DFT results

Compound; Symmetry; System; measured; Method; Remark; Result
Au3CdNiSe4; P-43m, No. 215; keeping the Ag3CdNiSe4 lattice; -; DFT (PBE); -; "density of states within about 0.2 eV of the Fermi level 0.715 states/eV per atom; spin polarisation near the Fermi level -0.17 %; largest spin moment on one atom 0.518 μB"
InBN2; P-6m2, No. 187; -; -; DFT-LDA; without LO-TO splitting; highest zone-center phonon frequency 937 cm-1
D022 TaAl3; -; [001] axis strained uniaxially by -2%; unstrained TaAl3 (I4/mmm): volume 15.75 Å³/atom (293 K, diffraction); PET-OMat-S (machine-learned potential); -; volume 15.8 Å³/atom
Al3P2As; Pmm2, No. 25; [001], [100] shear strain component = +1.2%; -; r2SCAN meta-GGA; -; hole mass (harmonic mean over directions) 0.345 m_e
Cu2GaAlO4; P-3m1, No. 164; -; -; DFT (PBEsol); -; bulk modulus 174 GPa
LaPt3B; P6/mmm, No. 191; +0.8% equibiaxial strain in (0001); -; r2SCAN meta-GGA; -; "density of states within about 0.2 eV of the Fermi level 0.399 states/eV per atom; energy relative to the unstrained cell 2.276 meV/atom; mean in-plane stress, positive in tension 2.620 GPa"
KYS2; R-3m, No. 166; +1.5% [11-20] uniaxial strain, lateral dimensions fixed; -; DFT (PBEsol); doubtful; mean electron effective mass 0.56 m_e
Al4P2AsSb; R3m, No. 160; -; -; DFT (PBEsol); without LO-TO splitting; highest zone-center phonon frequency 443 cm-1
Mn2FePd; P4/mmm, No. 123; -; -; SevenNet-l3i5 (machine-learned potential); -; bulk modulus 180 GPa
Ge2CO2; I-4m2, No. 119; -2.4% biaxial strain in (001), no Poisson relaxation; -; PBE+D3(BJ); -; "energy relative to the unstrained cell 15.60 meV/atom; mean in-plane stress, positive in tension -8.658 GPa"
CdPbSe2; R-3m, No. 166; -; -; DFT (PBEsol); without LO-TO splitting; highest zone-center phonon frequency 152 cm-1
YSc2AlN4; Cm; -; -; r2SCAN+rVV10; -; hole mass (harmonic mean over directions) 0.503 m_e
MnFeNiO4; Imma, No. 74; [100] axis strained uniaxially by +0.8%; -; DFT (PBEsol); -; volume 9.9 Å³/atom
NiAg3; P4/mmm, No. 123; [110] axis strained uniaxially by -1.5%; -; DFT (PBEsol); -; volume 15.0 Å³/atom
ScNbTe4; P-6m2, No. 187; -; -; r2SCAN+SOC; -; density of states within about 0.2 eV of the Fermi level 0.900 states/eV per atom
InAlN2; P3m1, No. 156; -2% equibiaxial strain in (0001); -; PBE+D3(BJ); -; "energy relative to the unstrained cell 10.56 meV/atom; mean in-plane stress, positive in tension -6.711 GPa"
Sc5Al2N7; C2/m, No. 12; -1% equibiaxial strain in (001); -; DFT (PBEsol); -; "energy relative to the unstrained cell 3.597 meV/atom; mean in-plane stress, positive in tension -5.137 GPa"
GeSSe; P3m1, No. 156; -; -; PBE+D3(BJ); -; "elastic constant C13 16.66 GPa; elastic constant C33 35.18 GPa; elastic constant C44 10.81 GPa"
beta-NiAl; -; -; -; EAM (force field); without LO-TO splitting; highest zone-center phonon frequency 323 cm-1
PbSnSTe; Pmm2, No. 25; -1.5% equibiaxial strain in (001); -; r2SCAN meta-GGA; -; "lattice constant a 4.247 Å; lattice constant b 6.115 Å; lattice constant c 4.749 Å; density 6.538 g/cm³; mean distance to the nearest neighbour 2.897 Å; shortest distance from Pb to its first shell of neighbours 3.074 Å"
MgF2; Pa-3; -; MgF2 (P42/mnm): highest zone-centre phonon 515 cm⁻¹ (polarized Raman scattering at room temperature); DFT (PBEsol); without LO-TO splitting; highest zone-center phonon frequency 459 cm-1
InGaAsP; Pmm2, No. 25; -; -; PET-OMat-S (machine-learned potential); -; volume 25.1 Å³/atom
GeSiO4; Cmmm; +3% biaxial strain in the (001) plane, other dimensions held; -; GW (G0W0@PBE); -; calculated smallest direct gap 4.744 eV
ScIn2AlO6; R3, No. 146; -; -; SevenNet-l3i5+D3(BJ) (machine-learned potential); -; "elastic constant C44 79.48 GPa; Poisson's ratio (Hill average) 0.299; longitudinal speed of sound in a polycrystal 6.925 km/s; transverse speed of sound in a polycrystal 3.708 km/s; elastic Debye temperature 548.2 K"